Simulation summary

- Li$_2$EuBe$_2$Ge$_2$ (lithium europium beryllium germanide) in R$\bar{3}$m: r²SCAN+rVV10 E$_f$ -0.42 eV atom⁻¹
- KAgBr$_3$ (potassium silver bromide) in C2/m: r²SCAN+rVV10 total magnetic moment per atom 0.00 Bohr magnetons per atom
- Mo5Si2N8 in R3m: r²SCAN total magnetic moment per atom 0.00 Bohr magnetons per atom
- GdAg$_6$In intermetallic in Fm$\bar{3}$m: r²SCAN average volume per atom 19.4 Å3/atom
- Pr$_2$Ga intermetallic in P6$_3$/mmc: r²SCAN average volume per atom 28.6 Å3/atom; vs experiment: Pr2Ga (Pnma): volume 28.10 Å³/atom (diffraction)
- RbICl$_4$ in I4/mcm: r²SCAN+rVV10 E$_f$ -1.03 eV atom⁻¹
- Sb$_2$O$_3$ in Ama2: PBE theoretical minimum direct band gap 3.53 eV; vs experiment: Sb2O3 (orthorhombic, Pccn): optical gap 3.3 eV
- S$_8$O in P2$_1$: r²SCAN+D4 total magnetic moment per atom 0.00 Bohr magnetons per atom